At the r²SCAN+rVV10 level, YRhSi2 (Cmcm) shows a rigidity modulus of 44 GPa and a modulus of elasticity of 118 GPa.

At the r2SCAN level, Co6Ni8CuGa (I4/mmm) shows a max. atomic moment of 2.06 Bohr magnetons, a magnetization of 1.10 T, an absolute value of the spin polarization at EF of 62 % and a lowest energy among non-FM spin configurations, referenced to FM of 50 meV per magnetic atom.

According to r2SCAN, Ca2MgC3P2 (P-3m1) has a volume per atom of 17.9 A^3/atom.

According to r2SCAN, the (30-1) surface plane of GdLu3O6 (Pm) has a γ_surf of 1.22 J m-2.

According to r2SCAN, carborundum (P-3m1) has a formation energy per atom of -0.20 eV per atom. As measured, SiC (phase not stated) has a formation enthalpy of -15 kcal/mol, or -0.325 eV/atom (298 K).

At the Boltzmann equation in the hybrid HSE06 level, beta-distrontium silicate shows a κC/(κP + κC) at 300 K (phonon BTE, HSE06) of 25.93 %, an anisotropy factor κ_lat(max)/κ_lat(min) at T = 300 K from the BTE with the HSE06 hybrid functional of 1.46, a κL along the lowest-κ direction at 300 K (HSE06, BTE) of 1.41 W/m-K, a HSE06-BTE average phonon linewidth normalized by frequency at 300 K of 3.53 % and an average lattice thermal conductivity at 300 K (HSE06) of 1.7 W/m-K.

At the HSE06 level, cadmium metatitanate (Pnma) shows a magnetic moment per atom of 0.00 μB/atom.

According to r2SCAN, V3Ir2Pt (P4/mmm) has a magnetic moment per atom of 0.00 μB/atom.

At the r2SCAN level, Mg2ZnF6 (Cmmm) shows a crystallographic density Dx of 3.79 g/cm³, a ΔE vs. competing phases of 3 meV/atom and a cohesive energy (E_coh) of 4.55 eV per atom.

At the the Bethe-Salpeter equation (on r²SCAN's bands) level, C7H12 (P-1) shows a BSE-calculated electron–hole binding energy of the lowest-lying spin-singlet exciton of 1.058 eV, an E(first bright exciton) − E(S1) of 0.000 meV, an energy of the first non-dark singlet exciton relative to the lowest singlet of 0.000 meV, a total oscillator strength of the lowest bright exciton of 3.43 per nm³, a first bright exciton's oscillator strength in its most strongly absorbed polarisation of 10.3 per nm³ and a singlet–triplet energy gap ΔEST of 2342.4 meV.

At the r²SCAN, at 300 K with vibrations level, anatase hafnium(IV) oxide (I4_1/amd) shows a mean atomic volume at T = 300 K (r²SCAN, lattice vibrations included) of 14.08 A^3/atom. In experiments on HfO2 (P21/c), the volume is 11.53 Å³/atom (diffraction).

According to r2SCAN, Lu2Sc4SiS5 (Cm) has a median-to-maximum ratio of the plasma frequencies along the three principal axes of 1, a fraction of incident solar radiation absorbed by a flat surface of 46 %, a T_vis (daylight, 200 nm thick film) of 1 %, a negative of the ratio of the real to the imaginary part of the permittivity at 555 nm of 0.00, a 555 nm reflectivity of 24 % and a reflectance contrast between polarisations at 555 nm of 2 points.

According to r2SCAN, LaNiPO (P4/nmm) has a volume per atom of 16.6 A^3/atom. In experiments on it, the volume is 16.58 Å³/atom (296 K, diffraction).

According to HSE06 with spin-orbit coupling where it matters, averaged at 300 K, over all directions, WAs2Te2 (R3m) has a HSE06 mean hole effective mass mh* of 0.74 mₑ.

According to r2SCAN, Sr2Pt2Au (Immm) has a magnetic moment per atom of 0.00 μB/atom.

According to r²SCAN+U, Cu3Pa7O19 (C2) has a crystallographic density Dx of 7.96 g/cm³ and a ΔE vs. competing phases of 39 meV/atom.